formula; symmetry; case; method; result; measured
monoclinic CsCo3O6; C2/m; -; r2SCAN+U; "largest atomic moment 1.05 μB; magnetisation 0.00 T; lead of parallel spins over the best other order -19 meV per magnetic atom"; -
trigonal YAlTeO6; P-31c; -; HSE06; calculated band gap 5.7 eV; -
CaC2-type LaC2; -; -; r2SCAN; calculated band gap 0.0 eV; band gap 0 eV (a metal, no gap)
tetragonal LuNi4As2; P42/mnm; (301) face, NSP calculation; r2SCAN; surface energy 1.6 J/m2; -